Calculated properties

crystal	space group	case	functional	remark	result	lab value
ScIn2N3	P-3m1	(10-10)-oriented surface, 11.3 Å thick	r2SCAN	-	computed bandgap 0.00 eV	-
Ti2Au2C	R-3m	(10-11)-oriented surface, 7.9 Å thick	HSE06	-	computed bandgap 0.00 eV	-
RhPt3Pd3	R-3	(0001) surface, 9.0 Å film	HSE06	-	mean density of states in a window of roughly ±0.2 eV centred on EF 1.290 states/eV per atom	-
RbCN5O2	P1	barium atom occupying a rubidium lattice site (Ba(Rb)), 1 in every 4 substituted	PBEsol	doubtful: it relaxed to a cell whose proportions differ from the given one's by over 8%	substitution energy -2.12 eV	-
MnFeB2	Amm2	-	HISS	-	mean density of states in a window of roughly ±0.2 eV centred on EF 0.154 states/eV per atom; spin polarization ratio near the Fermi energy 12.63 %; highest spin moment of any atom 3.231 Bohr magnetons	-
LaIr2PdAl4	R-3m	(10-10)-oriented surface, 6.1 Å thick	BLYP	doubtful: it includes the strain energy of another functional's geometry	surface energy γ 1.12 J/m²	-
NbW7	R-3m	neutral vacancy on the niobium sublattice (V(Nb)), 32-atom simulation cell	HSE06	-	mean density of states in a window of roughly ±0.4 eV centred on EF 0.381 states/eV per atom	-
VNi3	Pmmn	-	LDA	-	atomic volume 10.4 Å3/atom	VNi3 (I4/mmm): volume 11.14 Å³/atom (diffraction)
SrHgO2	-	(11-20)-oriented film, ca. 12 Å thick	HSE06	-	conduction band minimum below the vacuum level 1.73 eV	-
pyrite-type IrO2	-	bromine atom occupying an oxygen lattice site (Br(O)), 1 in every 16 substituted	PBEsol	-	substitution energy 4.81 eV	-
Ga2Al4AsSb5	C2	-	HSE06	-	computed widest gap in the density of states around EF 1.415 eV; computed energy separation between the highest filled and lowest empty states 1.415 eV	-
Ti4AuN3	P63/mmc	boron atom occupying a nitrogen lattice site (B(N)) (site 2 of 2), with 16.7% boron	r2SCAN	-	mean density of states in a window of roughly ±0.4 eV centred on EF 0.481 states/eV per atom	-
CuPS3	P42/mnm	tellurium atom occupying a sulfur lattice site (Te(S)) (2-fold site), 1 in every 24 substituted	r2SCAN	-	substitution energy 0.82 eV	-
MgGa3	Pm-3m	(111) surface, 9.5 Å film	WC	doubtful: the k-mesh, or the interpolation on it, may be too coarse	mean density of states in a window of roughly ±0.2 eV centred on EF 0.391 states/eV per atom	-
TiTa3Mn8	P3m1	neutral vacancy on the manganese sublattice (V(Mn)) (site 1 of 4), 36-atom simulation cell	PBEsol	-	mean outward relaxation of the nearest neighbours around the defect -0.077 Å; maximum displacement of a host atom from its unrelaxed position 0.082 Å	-
rhombohedral GeTe	-	rhodium atom occupying a germanium lattice site (Rh(Ge)), 1 in every 16 substituted	r2SCAN	-	substitution energy 0.48 eV	-
clinopyroxene NaInGe2O6	-	phosphorus atom occupying an oxygen lattice site (P(O)) (2-fold site), 1 in every 24 substituted	PBEsol	-	M_tot per cell 1 Bohr magnetons; highest spin moment of any atom 0.395 Bohr magnetons	-
Cd5SSeTe3	R3m	(11-20)-oriented surface, 6.7 Å thick	r2SCAN	-	ionization potential (IP) 5.68 eV	-
Fe3Pt2Ni	P4/mmm	(110)-oriented surface, 11.2 Å thick	r2SCAN	-	mean density of states in a window of roughly ±0.2 eV centred on EF 0.685 states/eV per atom; spin polarization ratio near the Fermi energy -52.69 %; highest spin moment of any atom 3.399 Bohr magnetons	-
InGaAl3P5	P1	germanium atom occupying an aluminum lattice site (Ge(Al)) (site 2 of 3), 1 in every 12 substituted	HSE06	doubtful: it includes the strain energy of another functional's geometry	substitution energy 2.54 eV	-
CdZnO2	Cmmm	neutral O vacancy (next to 2 Cd and 2 Zn), 32-atom cell	GAM	-	computed widest gap in the density of states around EF 1.303 eV; computed energy separation between the highest filled and lowest empty states 1.303 eV	-
Ta3Nb2TiC6	P-1	neutral titanium-on-tantalum antisite (Ti(Ta)) (site 2 of 2), 24-atom simulation cell	r2SCAN	-	mean outward relaxation of the nearest neighbours around the defect -0.010 Å; maximum displacement of a host atom from its unrelaxed position 0.021 Å	-
AuCu6Sn5	Pm	indium atom occupying a tin lattice site (In(Sn)) (site 4 of 5), 1 in every 10 substituted	r2SCAN	-	substitution energy -0.03 eV	-
Ti3S	Cmcm	(010)-oriented surface, 9.2 Å thick	LDA	-	mean density of states in a window of roughly ±0.2 eV centred on EF 1.130 states/eV per atom	-